Simulation summary

We ran HSE06@PBE on InPS4 (I-4, No. 82) (+3% strain along [100], no Poisson relaxation) and found that its calculated band gap is 3.30 eV. In the lab, unstrained InPS4 (I-4) shows a band gap of 3.44 eV. When CuK2Sb (Cmcm, No. 63) (biaxial ε∥ = -1%, (001) plane) is calculated with DFT (r2SCAN), the calculated band gap is 1.34 eV. When Li3NaS2 (Fd-3m, No. 227) is calculated with HSE06@PBE, the calculated band gap is 4.40 eV. When InIrLi2 (F-43m, No. 216) (P = 5 GPa) is calculated with r2SCAN+SOC, the calculated band gap is 0.00 eV. When GaIn5N6 (Cm, No. 8) is calculated with hybrid DFT (HSE06), the calculated band gap is 0.64 eV. When Zr4CN3 (R-3m) (+2.4% biaxial strain in the (0001) plane) is calculated with revPBE, the calculated band gap is 0.00 eV. When LiRbO (P63/mmc, No. 194) is calculated with HSEsol, the calculated band gap is 4.12 eV. We ran HSE03 on rutile NiF2 (P42/mnm, No. 136) and found that its calculated band gap is 5.58 eV. In the lab, it shows a band gap of 9.0 eV. We ran DFT-PBEsol on Cu2S (Pn-3m, No. 224) and found that its calculated band gap is 1.34 eV. Measurements on Cu2S (P21/c) find a band gap of 1.2 eV (indirect). We ran DFT-PBEsol on CaMgHfGe2 (Cmmm) (+1% biaxial strain in the (001) plane) and found that its calculated band gap is 0.00 eV. When HfO2 (I4/m) (on the lattice of TiO2) is calculated with HSE03, the calculated band gap is 6.18 eV. When unstrained HfO2 (amorphous) is measured, the band gap is 5.7 eV (electron energy loss spectroscopy). When an ultrathin sheet of NiH2O2 is calculated with hybrid DFT (HSE06), the calculated band gap is 2.95 eV. We ran PBE0@PBE on Cd2MgPAs (P3m1, No. 156) (remark: doubtful: the step to a band edge, which was taken from another method's bands, may not hold here) and found that its calculated band gap is 1.32 eV. When GeSi2N4 (Cc, No. 9) (biaxial ε∥ = -2%, (001) plane) is calculated with GLLB-SC, the calculated band gap is 5.23 eV. We ran DFT (LDA) on SnK2Br6 (Fm-3m, No. 225) (P = 2 GPa) and found that its calculated band gap is 0.54 eV. When AlGaSb2 (R3m, No. 160) is calculated with PW91, the calculated band gap is 0.16 eV. When FeSi-type RuGe (-2% [110] uniaxial strain) is calculated with HSE06@PBE (remark: doubtful: the gap is so narrow that the bands may be crossed or inverted), the calculated band gap is 0.10 eV. As measured, unstrained RuGe (B20 cubic, P213) has a band gap of 0.15 eV (ceramic, electrical resistivity). When purple plague (Al2Au) (Fm-3m, No. 225) (+1.6% strain along [001], no Poisson relaxation) is calculated with DFT-PBEsol, the calculated band gap is 0.00 eV. As measured, unstrained Al2Au (Fm-3m) has a band gap of 0 eV (a metal, no gap). When GaAgSeTe (P3m1, No. 156) (-2.4% strain along [0001], no Poisson relaxation) is calculated with PBE+D3, the calculated band gap is 0.00 eV. When AlIn5P6 (P-4m2, No. 115) (+1.2% [001] uniaxial strain) is calculated with DFT-PBE, the calculated band gap is 0.71 eV. We ran GW (G0W0@PBE) on MgSnCdO3 (P4mm, No. 99) (P = 4 GPa) and found that its calculated band gap is 1.80 eV. We ran GW (G0W0@PBEsol) on 2H-WS2 (P63/mmc, No. 194) and found that its calculated band gap is 1.44 eV. Experiment gives WS2 (P63/mmc) a band gap of 1.3 eV (2H, indirect). We ran DFT (r2SCAN) on HfSiN2O (P21) and found that its calculated band gap is 4.17 eV. We ran DFT (r2SCAN) on an ultrathin sheet of MoWS3Se and found that its calculated band gap is 1.76 eV.